Simulation summary

Calculations on a (100)-oriented Al1 Ga2 P3 surface (space group I-4m2, no. 119) (thickness t = 5.8 Å) with PBE+D3 yield a VBM depth below vacuum of 5.40 eV.

Calculations on alpha-Ge with DFT-PBEsol yield a V/N of 23.0 Å^3/atom. Measurements on it find a volume of 22.64 Å³/atom (298 K, diffraction).

Calculations on Ge1 Sb2 Se2 Te2 (space group R3m, no. 160) with r2SCAN+rVV10 yield a formation energy per atom of -0.15 eV/atom.

Calculations on a substitutional C impurity at the N site (next to 1 Nb and 1 Ta) in ordered Ta0.75Nb0.25NO (space group Cm, no. 8) (x_C = 12.5%) with DFT-r2SCAN yield a total spin magnetic moment of the cell of 1 Bohr magnetons and a maximum spin magnetic moment on a single atom of 0.359 Bohr magnetons.

With HSE06@PBE, we obtain for a (010)-oriented ordered LiTa0.5Nb0.5O3 surface (space group Amm2, no. 38) (thickness t = 13.3 Å) a theoretical lowest direct bandgap of 5.306 eV.

With rev-vdW-DF2, we obtain for a 2D sheet of Br6 Ni1 Sn1 (space group R3, no. 146) (2L) a VBM depth below vacuum of 6.53 eV.

With DFT-PBEsol, we obtain for a neutral Co-on-Sn antisite (6-fold site) in Co3Sn2S2 (space group R-3m) (28-atom cell) an average displacement of first-nearest-neighbor atoms away from the defect site of 0.058 angstrom and a maximum change in position of a host atom of 0.100 angstrom.

With DFT-PBEsol, we obtain for a substitutional Cr impurity at the Fe site in Cu1 Fe1 Ni1 (space group P3m1, no. 156) (substituted fraction x = 1/9) (remark: doubtful) an a-axis length of 2.481 angstrom, a cell length c of 6.160 angstrom, an average of the 12 shortest interatomic distances from the doping site of 2.493 angstrom and a volumetric strain based on volume per atom of 0.033 %.

Calculations on α-Ta2C with DFT-PBEsol yield a V/N of 13.6 Å^3/atom. Experiment gives it a volume of 13.77 Å³/atom (293 K, diffraction).

Calculations on a (100)-oriented Fe4 Ni1 surface (space group C2/m, no. 12) (thickness t = 5.7 Å) with DFT-PBE (remark: doubtful: it includes the strain energy of another functional's geometry) yield an E_surf of 2.71 J/m².

With BLYP, we obtain for a substitutional As impurity at the Ge site (site 2 of 5) in ordered Sn0.2Si0.3Ge0.5 (space group Cm, no. 8) (substituted fraction x = 1/15) a theoretical electronic gap between occupied and empty levels of 0.000 eV.

Calculations on a (010)-oriented Hf1 Pt1 Si1 surface (space group Pnma, no. 62) (thickness t = 7.8 Å) with DFT-r2SCAN yield a mean nearest-neighbour distance of 2.512 angstrom, a z_max − z_min of the slab's atomic positions of 6.190 angstrom and a minimum atomic pair distance r_min of 2.348 angstrom.